{"compound": "Mg4Bi2O", "space_group": "I4/mmm", "method": "r2SCAN", "remark": "without LO-TO splitting", "highest zone-center phonon frequency [cm⁻¹]": 364}
{"compound": "TaMoSi2C4", "space_group": "P3m1, no. 156", "system": "P = 4 GPa", "method": "r2SCAN", "remark": "without LO-TO splitting", "highest zone-center phonon frequency [cm⁻¹]": 775}
{"compound": "antiperovskite Sc3BPb", "method": "PET-OMAD-S (machine-learned potential)", "remark": "without LO-TO splitting", "highest zone-center phonon frequency [cm⁻¹]": 473}
{"compound": "rock-salt CaTe", "space_group": "Fm-3m, no. 225", "system": "-1.2% (001) biaxial strain", "method": "PBEsol", "remark": "without LO-TO splitting", "highest zone-center phonon frequency [cm⁻¹]": 176}
{"compound": "Au3Ag", "space_group": "Pmm2, no. 25", "method": "EAM (force field)", "remark": "without LO-TO splitting", "highest zone-center phonon frequency [cm⁻¹]": 151}
{"compound": "Sc3In2GaN6", "space_group": "P3m1, no. 156", "method": "PBEsol", "remark": "without LO-TO splitting", "highest zone-center phonon frequency [cm⁻¹]": 663}
{"compound": "CaCdAsH", "space_group": "P63mc, no. 186", "system": "[11-20] axis strained uniaxially by +0.5%", "method": "r2SCAN", "remark": "without LO-TO splitting", "highest zone-center phonon frequency [cm⁻¹]": 1359}
{"compound": "KGaC2O6", "space_group": "R-3, no. 148", "method": "vdW-DF2", "remark": "without LO-TO splitting", "highest zone-center phonon frequency [cm⁻¹]": 1297}
{"compound": "MgBeZn2Te4", "space_group": "R3m, no. 160", "method": "HSE06", "remark": "without LO-TO splitting", "highest zone-center phonon frequency [cm⁻¹]": 475}
{"compound": "4H-Ge", "system": "[11-20] axis strained uniaxially by -1.6%", "method": "HSE06", "remark": "without LO-TO splitting", "highest zone-center phonon frequency [cm⁻¹]": 307, "lab value": "unstrained Ge (diamond type, Fd-3m): highest zone-centre phonon = 301 cm⁻¹ (Raman scattering)"}
{"compound": "BSH", "space_group": "P21/m", "system": "on the lattice of BSF", "method": "PET-MAD-S 1.6+D3(BJ) (machine-learned potential)", "remark": "without LO-TO splitting", "highest zone-center phonon frequency [cm⁻¹]": 2618}
{"compound": "rock-salt CdS", "space_group": "Fm-3m, no. 225", "system": "-0.5% (110) biaxial strain", "method": "r2SCAN", "remark": "without LO-TO splitting", "highest zone-center phonon frequency [cm⁻¹]": 149, "lab value": "CdS (F-43m): highest zone-centre phonon = 246 cm⁻¹ (film, 4.1 nm, 100 K, in situ resonant Raman)"}
{"compound": "Sn3SSe5", "space_group": "R3, no. 146", "system": "shear strain of +1.2% between the [1-100] and [11-20] directions", "method": "MACE-MPA-0+D3(BJ) (machine-learned potential)", "remark": "without LO-TO splitting", "highest zone-center phonon frequency [cm⁻¹]": 270}
{"compound": "LaTlO3", "space_group": "P63/mmc, no. 194", "method": "r2SCAN", "remark": "without LO-TO splitting", "highest zone-center phonon frequency [cm⁻¹]": 587}
{"compound": "ordered GaP0.75Sb0.25", "space_group": "R3m, no. 160", "method": "r2SCAN", "remark": "without LO-TO splitting", "highest zone-center phonon frequency [cm⁻¹]": 375}
{"compound": "LaYO4", "space_group": "P1, no. 1", "system": "+4.5% (010) biaxial strain, out-of-plane dimension fixed", "method": "PBEsol", "remark": "without LO-TO splitting", "highest zone-center phonon frequency [cm⁻¹]": 837}
{"compound": "titanite-type CaGe2O5", "space_group": "C2/c", "system": "-2% biaxial strain in the (001) plane", "method": "PBEsol", "remark": "without LO-TO splitting", "highest zone-center phonon frequency [cm⁻¹]": 859}
{"compound": "Ba3GeO", "space_group": "Imma", "method": "PBEsol", "remark": "without LO-TO splitting", "highest zone-center phonon frequency [cm⁻¹]": 304}
{"compound": "MgHg2Zn3Te6", "space_group": "P3m1, no. 156", "system": "uniaxial ε_[0001] = -3.6%, ε⊥ = 0", "method": "PBEsol", "remark": "without LO-TO splitting", "highest zone-center phonon frequency [cm⁻¹]": 287}
{"compound": "hcp Hf", "space_group": "P63/mmc", "system": "-1% biaxial strain in the (10-10) plane", "method": "HSEsol", "remark": "without LO-TO splitting", "highest zone-center phonon frequency [cm⁻¹]": 98}
{"compound": "RuPtAgAl3", "space_group": "Amm2, no. 38", "method": "HSE06", "remark": "without LO-TO splitting", "highest zone-center phonon frequency [cm⁻¹]": 376}
{"compound": "TiAl3-type TaNi3", "system": "-3.6% (001) biaxial strain, out-of-plane dimension fixed", "method": "EAM (force field)", "remark": "without LO-TO splitting", "highest zone-center phonon frequency [cm⁻¹]": 330}
{"compound": "RaMg2S2O", "space_group": "Immm, no. 71", "method": "PET-MAD-S 1.6 (machine-learned potential)", "remark": "without LO-TO splitting", "highest zone-center phonon frequency [cm⁻¹]": 695}
{"compound": "Sn2GePb5", "space_group": "Cmm2, no. 35", "method": "r2SCAN", "remark": "without LO-TO splitting", "highest zone-center phonon frequency [cm⁻¹]": 185}
{"compound": "ordered Na0.5Li0.5CdI3", "space_group": "Cm, no. 8", "method": "r2SCAN", "remark": "without LO-TO splitting", "highest zone-center phonon frequency [cm⁻¹]": 191}
{"compound": "Cs2GaF5", "space_group": "P4/mmm, no. 123", "method": "HSE06", "remark": "without LO-TO splitting", "highest zone-center phonon frequency [cm⁻¹]": 507}
{"compound": "NiCuIn4", "space_group": "P4/mmm", "system": "on the lattice of NiAgIn4", "method": "HSE06", "remark": "without LO-TO splitting", "highest zone-center phonon frequency [cm⁻¹]": 160}
{"compound": "ScZrNi2", "space_group": "Amm2, no. 38", "method": "PBEsol", "remark": "without LO-TO splitting", "highest zone-center phonon frequency [cm⁻¹]": 234}
{"compound": "WRu2Ni", "space_group": "I4/mmm", "method": "PBEsol", "remark": "without LO-TO splitting", "highest zone-center phonon frequency [cm⁻¹]": 216}
{"compound": "AuZn5", "space_group": "P-62m", "system": "-0.5% biaxial strain in the (0001) plane", "method": "HSE06", "remark": "without LO-TO splitting", "highest zone-center phonon frequency [cm⁻¹]": 199}
{"compound": "V2AuC", "space_group": "R3m, no. 160", "method": "PBEsol", "remark": "without LO-TO splitting", "highest zone-center phonon frequency [cm⁻¹]": 736}
{"compound": "NaO3", "space_group": "P21, no. 4", "system": "P = 20 GPa", "method": "r2SCAN", "remark": "without LO-TO splitting", "highest zone-center phonon frequency [cm⁻¹]": 1127}